DFT results

- zinc blende cadmium(II) selenide: DFT-LDA conduction-band effective mass 0.04 mₑ [experiment: CdSe (F-43m): electron mass 0.119 m_e (film, doped, 10.5 nm, 4.2 K, cyclotron resonance)]
- BeSiP2 [R3m, rhombohedral], (11-20) face, 9.0 Å film: GGA-PBEsol valence band maximum below the vacuum level 5.33 eV
- CdZnCl2Br2 [Cm, monoclinic], two-dimensional crystal, 2 layers: PBE+D3(BJ) conduction band minimum below the vacuum level 3.90 eV
- TiCr2Si6 [C222, orthorhombic]: GGA-PBE N(E) within ~0.2 eV of EF 0.573 states/eV per atom
- zirconium(IV) telluride (ZrTe2), two-dimensional crystal: GGA-PBEsol N(E) within ~0.4 eV of EF 0.319 states/eV per atom
- GeTiO3 [R-3, rhombohedral], two-dimensional crystal, 1 layer: DFT-LDA (remark: doubtful: it includes the strain energy of another functional's geometry) formation energy -2.53 eV per atom
- Mn2InB2 [Cmmm], (100) surface, 4.3 Å film: GGA-PBEsol (remark: doubtful) N(E) within ~0.2 eV of EF 1.452 states/eV per atom
- Sn3PtTe8 [P-3m1, trigonal], (10-10) face, 7.4 Å film: GGA-PBE avg. NN distance rNN 2.846 Å, film thickness measured between the outermost atomic centers 8.715 Å, separation of the closest pair of atoms 2.678 Å
- RuCoNi [P3m1]: vdW-DF-cx N(E) within ~0.2 eV of EF 1.463 states/eV per atom, mean magnitude of the group velocity on the Fermi surface 2.994 10⁵ m/s, spin polarization ratio near the Fermi energy -18.74 %, largest atomic spin magnetic moment 1.210 μ_B
- CoCu2 [P-3m1, trigonal], (11-20) face, 6.2 Å film: GGA-PBE calculated band gap Eg 0.00 eV
- Cu3HgC [R-3m]: GGA-PBE a-axis lattice constant 5.676 Å, c-axis length 6.925 Å
- BiSb3Se2Te4 [Cm, monoclinic], two-dimensional crystal, 1 layer: PET-MAD-S 1.6+D3(BJ) (machine-learned potential) formation energy -0.19 eV per atom
- L21 Ru2TiSn, (110) face, 8.8 Å film: r²SCAN+rVV10 (remark: doubtful: it includes the strain energy of another functional's geometry) surface energy 2.52 J m⁻²
- wurtzite BP [P63mc], (10-10) surface, 16.5 Å film: GGA-PBEsol avg. NN distance rNN 1.925 Å, film thickness measured between the outermost atomic centers 14.70 Å, separation of the closest pair of atoms 1.825 Å
- LiSi2N3 [Cmc2_1, orthorhombic], neutral interstitial H atom (H_i), 36-atom cell: r²SCAN+D4 net spin magnetisation per cell 1 μ_B, largest atomic spin magnetic moment 0.058 μ_B
- W4MoS10 [Cm, monoclinic], two-dimensional crystal, 2 layers: vdW-DF2 (remark: doubtful) valence band maximum below the vacuum level 5.62 eV
- AgCdIn [Fmmm, orthorhombic], (110) face, 9.3 Å film: AM05 workfunction 3.99 eV
- diamond cubic elemental silicon [Fd-3m, cubic], (111) face, 12.6 Å film, hydrogen-capped: HSE valence band maximum below the vacuum level 5.17 eV
- Al3GaTe2SeS, two-dimensional crystal: PBE+D3 valence band maximum below the vacuum level 5.54 eV
- NiFe, thin (101)-oriented layer, about 10 Å thick ({111} on the underlying cubic axes), with Al for the outermost Fe: GGA-PBE magnetic moment per atom 0.98 μB per atom
- Sn2GeSi [R3m], (11-20) surface, 8.6 Å film, hydrogen-capped: GGA-PBEsol conduction band minimum below the vacuum level 3.61 eV
- In2NP [R3m, rhombohedral], neutral P on the In site (P_In) (next to 1 N), 28-atom cell: r²SCAN (remark: doubtful: the average over energy may be far from the value at the Fermi level itself, and can even change the other way) N(E) within ~0.4 eV of EF 0.116 states/eV per atom
- orthorhombic MnCoSi, (010) face, 3.6 Å film: DFT-LDA workfunction 4.51 eV
- MgSnZn8O10 [P-4]: SevenNet-l3i5 (machine-learned potential) shear modulus (VRH average) 26.24 GPa, Young's modulus (Voigt–Reuss–Hill average) 73.21 GPa, highest zone-center phonon frequency of the computed cell 497.1 cm-1, mixing energy relative to MgZn4O5 and SnZn4O5 in the I-4 structure 3.445 meV atom⁻¹